Computed values

SiTeS (space group Ima2, #46) | r2SCAN+D3(BJ) (remark: doubtful: the cell and its end members may not have kept one structure) | mixing energy relative to SiS₂ and SiTe₂ in the Ibam structure 32.82 meV/atom
TaIr₂Ga (space group I4/mmm, #139) | GGA-PBEsol | ρ_0λ averaged over transport directions 26.80 10⁻¹⁶ Ω m² | product of resistivity and electron mean free path in the ab plane 45.71 10⁻¹⁶ Ω m² | ρλ along the c-axis 14.66 10⁻¹⁶ Ω m² | Poisson's ratio from the Hill-averaged bulk and shear moduli 0.356 | polycrystalline longitudinal sound velocity 4.726 km s⁻¹ | speed of sound (shear waves, polycrystal) 2.232 km s⁻¹
La₂Si₂O₇ (space group C2/m, #12) | r2SCAN+D3(BJ)-ATM | volume per atom 14.6 A^3/atom [measured: La2Si2O7 (P-1): volume 13.17 Å³/atom (diffraction)]
RbScTe₂ (space group P6₃/mmc, #194) | r²SCAN | minimum optical phonon frequency ω_min at the Γ point (imaginary modes negative) 31.86 1/cm | direction-averaged optical dielectric constant 6.886 | long-wavelength index of refraction (isotropic average) 2.624